Simulation summary

GGA-PBEsol gives Mg6Co2Ag in P-3m1 a V/N of 16.7 A^3/atom.
GGA-PBEsol predicts that RhSn2 in I4/mcm ((001)-plane biaxial strain: -1%) has a V/N of 19.2 A^3/atom. Experimentally, unstrained RhSn2 (I4/mcm) has a volume of 19.37 Å³/atom (diffraction).